Computed values

rVV10 predicts that 1T-tantalum disulfide [P3̄m1] (+2.4% (0001) biaxial strain, out-of-plane dimension fixed) (remark: without LO-TO splitting) has a highest phonon wavenumber at q = 0 (without LO–TO splitting) of 347 1/cm. As measured, unstrained TaS2 (2H, P63/mmc) has a highest zone-centre phonon of 400 cm⁻¹ (Raman spectroscopy).
r2SCAN predicts that PbSi₃C₆ [Cm] (under an applied pressure of 10 GPa) (remark: without LO-TO splitting) has a highest phonon wavenumber at q = 0 (without LO–TO splitting) of 1111 1/cm.
PET-OMAD-S (machine-learned potential) gives AgGaCl3Br [P1] (+2% uniaxial strain along [100], other dimensions held) (remark: without LO-TO splitting) a highest phonon wavenumber at q = 0 (without LO–TO splitting) of 349 1/cm.
PBEsol predicts that CV₂ [P3̄m1] (remark: without LO-TO splitting) has a highest phonon wavenumber at q = 0 (without LO–TO splitting) of 703 1/cm.